Computed values

TaV2C2 (space group R-3m) / PBEsol / volume 10.9 Å³ per atom
Pb2LaNbO6 (space group C2/m) / HSE06 / volume 15.5 Å³ per atom
NbMnC (space group #189) / PET-OMat-S (machine-learned potential) / volume 10.6 Å³ per atom
CaNiN (space group #123), under uniaxial strain of -0.8% in the [001] direction / PBEsol / volume 14.5 Å³ per atom; vs measured: unstrained CaNiN (P42/mmc): volume 14.98 Å³/atom (diffraction)